DFT results

Formula	Space group	Case	Method	Remark	Volume per atom [Å^3/atom]	measured
InGa	Pm-3m	-	RPBE	-	25.0	-
CrFeZnAl	P4mm	-	PBE	-	13.4	-
CsCl-type MnHg	Pm$\bar{3}$m	-	PBEsol	not the ground state	17.1	volume = 18.21 Å³/atom (diffraction)
B2 CdAg	-	-	r2SCAN+rVV10	-	18.4	volume = 18.46 Å³/atom (diffraction)
WMo7N8	P3m1	-0.5% biaxial strain in the (0001) plane	PBEsol	-	9.8	-
β-silicon nitride	P6$_{3}$/m	(0001) biaxial strain, ε = -1.2%	MACE-MPA-0 (machine-learned potential)	-	10.4	unstrained Si3N4 (P63/m): volume = 10.42 Å³/atom (diffraction)
divanadium hydride	C222	(100) biaxial strain, ε = -1.6%	PBE	-	9.7	-
La2PbTiO6	R-3	-	PBEsol	-	14.7	-